First-principles data

1. vanadium(II) oxide in Cmcm, orthorhombic, double counting: following, kelvin: 600: PBEsol+DMFT at 600 K, paramagnetic PM-state E_gap (DMFT) 1.2 eV, largest long-time local moment (z component, paramagnetic DMFT) 2.8 μB, largest equal-time local moment ⟨m_z²⟩^(1/2) from dynamical mean-field theory (DMFT) 2.88 μB
2. Sr-Ca-Pb compound SrCaPb in P-62m, hexagonal, non-spin-polarized: r2SCAN meta-GGA cell volume per atom 36 Å³/atom; vs measured: SrCaPb (Pnma): volume 35.84 Å³/atom (diffraction)
3. monocalcium ferrite in R3m, rhombohedral: r2SCAN meta-GGA density 4.26 g/cm³, energy above the convex hull of competing phases 126 meV per atom, atomisation energy per atom 5.29 eV/atom; vs measured: CaFe2O4 (Pnma): density 4.68 g/cm³
4. lithium platinum silicide LiPt2Si in I4/mmm, tetragonal, non-spin-polarized: r2SCAN meta-GGA bulk modulus B 191 GPa
5. MnMo2O7 in R-3: r2SCAN meta-GGA cell volume per atom 19 Å³/atom
6. Na2GeReO6 in P21/c, monoclinic: r2SCAN meta-GGA calculated band gap 0.0 eV
7. hafnium tungsten oxide Hf2WO7 in C2, monoclinic: DFT (PBE) density 8.54 g/cm³, energy above the convex hull of competing phases 59 meV per atom, atomisation energy per atom 7.20 eV/atom
8. Zr5NiSb3 in P63/mcm: r2SCAN meta-GGA density 7.86 g/cm³, atomisation energy per atom 5.32 eV/atom, DOS at the Fermi level 0.68 per eV per atom
9. BaZnPH in P4/nmm: HSE06 hybrid DFT calculated band gap 1.2 eV
10. bcc elemental tantalum: r2SCAN+rVV10 magnetization M 0.0 Bohr magnetons per atom
11. V2OF2 in P-3m1: r2SCAN+U max. atomic moment 2.20 μB, volume magnetization μ0M 0.00 T, FM stabilisation energy against the most favourable competing order -186 meV per magnetic atom
12. Mn-Ir-Al compound Mn2Ir2Al in I4/mmm, tetragonal: r2SCAN meta-GGA FM stabilisation energy against the most favourable competing order -346 meV per magnetic atom